Calculated properties

crystal  space group  system  lab value  theory  calculated smallest direct gap [eV]
Ba1 Bi1 F1 S2 (1 0 0)  P4/nmm  t_film = 8.4 Å  -  PBEsol  0.990
Cd1 O3 Sn1 (0 1 0)  P21/m  t_film = 9.8 Å  bulk Cd1 O3 Sn1 (Pnma): optical gap = 3.0 eV (at an unstated temperature)  HSEsol  2.376
As5 B1 Ga2 In2 (0 1 0)  Cm  t_film = 7.9 Å  -  PBEsol  0.769
Hf2 La2 O5 Se2 (1 0 1)  I4/mmm  t_film = 4.0 Å  -  PBEsol  2.499
In4P2AsSb  P3m1  (11-20) surface, 6.4 Å film  -  r2SCAN  1.179
HfPTe  Immm  (100) surface, 10.8 Å film  -  HSE06  0.431
Ca1 Mg1 P2 Se6  R3  2D sheet, number of layers: 2  -  HSE06+D3  3.163
Mg1 Na1 O2 Rb1  -  (001)-cut slab, ~9 Å thick, indexed on the ordered crystal's axes, outermost Rb replaced by Tl  -  HSE06  3.179
Zr4S7Se  Cm  sheet, 1 layer  -  rVV10  1.035
Ga2 Se1 Te2 (0 1 0)  Cc  t_film = 7.0 Å  bulk Ga2 Se1 Te2 (defect zincblende with ordered vacancy planes, F-43m): band gap = 1.22 eV (optical transmission and reflectance)  HISS  1.639
C1 N1  Pnnm  -  -  HSE06  6.068
I1 O6 Rh1 Sr1 (11-20)  P312  t_film = 10.4 Å  -  HISS+SOC  3.281
Rb1 S2 Sb1  P-1  -  -  r2SCAN  2.254
S4 Te1 Zr1  P2/m  2D sheet, number of layers: 2  -  HSE06+D3  1.741
hexagonal YH3O3  -  -  -  r2SCAN  4.369
Mo3 Re2 S7 Te3  Cm  2D sheet, 1L nanosheet  -  HSE06+D3(BJ)  1.096
half-Heusler VRuSb (1 1 0)  F-43m  t_film = 6.3 Å  -  HISS  0.817
La1 Lu1 O3 (10-11)  R-3  t_film = 9.6 Å  bulk La1 Lu1 O3 (perovskite, Pnma): optical gap = 5.6 eV  HSE12s  4.122
Zr3TiSe8  R-3m  sheet, 2 layers  -  HSE06+D3  0.725
Be1 Se4 Zn3 (11-20)  R3m  t_film = 5.8 Å  -  HISS  3.570
Ge4 S1 Se4 Sn1 (11-20)  R3m  t_film = 5.9 Å  -  HISS  1.503
Al3 As3 Ga3 P1 Sb2 (0 1 0)  Cm  t_film = 6.1 Å  -  HLE16  1.234
Pb6Se5Te  C2/m  (010) surface, 19.6 Å film  -  r2SCAN  0.573
CsAg3Se2  C2/m  (100) surface, 7.6 Å film  -  GW (G0W0@r2SCAN)  1.840